Calculated properties

Task: estimate the MS1 result for In4N3P in P3m1, trigonal.
Answer: V/N 18.0 A^3/atom

Task: estimate the r2SCAN result for NaLa2TaS2O4 in P1, triclinic (remark: doubtful).
Answer: hole effective mass (harmonic mean over directions) 0.963 m_e

Q: What does optPBE-vdW give for AgMg2GaTe4 in I-42m, tetragonal?
A: The hole effective mass (harmonic mean over directions) is 0.307 m_e.

Task: estimate the r2SCAN result for VCrIr3Fe3 in P-6m2 (remark: doubtful).
Answer: V/N 13.2 A^3/atom

Q: What does PBEsol give for altaite (PbTe) (+2.25% uniaxial strain along [110])?
A: The lowest zone-center optical phonon frequency (negative if imaginary) is 30.37 cm^-1.

Task: estimate the MACE-MPA-0 (machine-learned potential) result for LaCu2In3 in P6/mmm, hexagonal.
Answer: lowest zone-center optical phonon frequency (negative if imaginary) -35.34 cm^-1

Q: What does PBEsol give for Be2LiGaSe4 in I-42m, tetragonal?
A: The lowest zone-center optical phonon frequency (negative if imaginary) is 98.28 cm^-1, the direction-averaged optical dielectric constant is 6.346, the mean long-wavelength refractive index is 2.519 and the birefringence (ne − no) is 0.056.

Q: What does WC give for CuPdAg4 in Pmmm, orthorhombic?
A: The calculated electronic band gap is 0.00 eV.

Task: estimate the PBEsol result for Mo2IrRh in Pmm2, orthorhombic.
Answer: resistivity ρ at 300 K 10.8 uOhm cm

Task: estimate the HSEsol result for RuIn2 in Fddd, orthorhombic (at 3 GPa).
Answer: mean density of states in a window of roughly ±0.2 eV centred on EF 0.080 states/eV per atom

Q: What does HSE06 give for Sc2Si in P4/nmm, tetragonal?
A: The mean density of states in a window of roughly ±0.2 eV centred on EF is 0.366 states/eV per atom.

Q: What does PBEsol+D3(BJ) give for CaCuGa3 in F222?
A: The V/N is 17.1 A^3/atom.

Q: What does PBEsol give for A15 Nb3Ir?
A: The V/N is 16.7 A^3/atom.
In experiments on it, the volume is 16.92 Å³/atom (diffraction).

Task: estimate the SevenNet-0 (machine-learned potential) result for Pb5Te3SSe in Cm, monoclinic.
Answer: B0 41 GPa

Q: What does PBE0 give for KTaO3 in Pm-3m?
A: The calculated electronic band gap is 4.25 eV.
Measurements on it find a band gap of 3.5 eV (n-type).

Task: estimate the PET-OMAD-S (machine-learned potential) result for Ge3P2As in C2/m, monoclinic.
Answer: Voigt–Reuss–Hill shear modulus 31.37 GPa, aggregate Young's modulus Y (VRH) 75.74 GPa, Poisson's ratio νH in the Hill approximation 0.207, polycrystalline longitudinal sound velocity 4.239 km s⁻¹, transverse elastic wave velocity in the polycrystal 2.576 km s⁻¹ and Debye characteristic temperature from elastic data 308.3 K

Q: What does MVS give for MgInGa4S8 in F-43m (-3% uniaxial strain along [111])?
A: The calculated electronic band gap is 0.00 eV.

Q: What does HSE06 give for Mg6SeS5 in P-62m, hexagonal (remark: doubtful: it includes the strain energy of another functional's geometry)?
A: The excess enthalpy over a mechanical mixture of P63/mmc MgSe and P63/mmc MgS is 6.997 meV/atom.

Q: What does r2SCAN give for Mg2AuAg in Fm-3m?
A: The resistivity ρ at 300 K is 4.6 uOhm cm.

Task: estimate the PBEsol result for MgAg2SnS4 in I-42m, tetragonal.
Answer: Debye characteristic temperature from elastic data 218.9 K

Q: What does r2SCAN give for Be5Zr in P6/mmm (remark: without LO-TO splitting)?
A: The highest Γ-point phonon frequency is 706 cm^-1.

Q: What does HSE06 give for CsTl2BiF6 in R3, rhombohedral (remark: doubtful: two programs disagree under PBEsol)?
A: The V/N is 23.7 A^3/atom.

Task: estimate the vdW-DF-cx result for TiRhPtIn in I-4m2, tetragonal.
Answer: mean density of states in a window of roughly ±0.2 eV centred on EF 0.552 states/eV per atom and mean Fermi speed 2.211 10⁵ m/s

Q: What does evGW0@r2SCAN give for RbNaCdS2 in I-4m2, tetragonal?
A: The calculated smallest direct gap is 3.155 eV.

Task: estimate the HSE06 result for CO2 in C2, monoclinic (-2% biaxial strain in the (001) plane).
Answer: calculated smallest direct gap 10.22 eV

Task: estimate the LAK result for Ti3SnC in Pm-3m, cubic.
Answer: mean density of states in a window of roughly ±0.2 eV centred on EF 1.159 states/eV per atom

Q: What does PBEsol give for Ba2Ni2SnSbGe4 in Amm2?
A: The V/N is 21.5 A^3/atom.

Task: estimate the r2SCAN result for KSrHgP in F-43m (remark: without LO-TO splitting).
Answer: highest Γ-point phonon frequency 160 cm^-1

Q: What does PET-MAD-S 1.6 (machine-learned potential) give for Mg2CdSnS4 in R3m, rhombohedral?
A: The elastic tensor component C44 is 38.54 GPa, the Poisson's ratio νH in the Hill approximation is 0.276, the polycrystalline longitudinal sound velocity is 5.401 km s⁻¹, the transverse elastic wave velocity in the polycrystal is 3.006 km s⁻¹ and the Debye characteristic temperature from elastic data is 367.1 K.

Task: estimate the MACE-MPA-0 (machine-learned potential) result for Nb3Co4Zn in R-3m, rhombohedral.
Answer: B0 185 GPa

Task: estimate the PET-OMAD-S (machine-learned potential) result for Ga5AsSb4 in I-4m2, tetragonal.
Answer: V/N 27.3 A^3/atom

Q: What does r2SCAN give for Pt2Ag3 in R-3m, rhombohedral?
A: The calculated electronic band gap is 0.00 eV.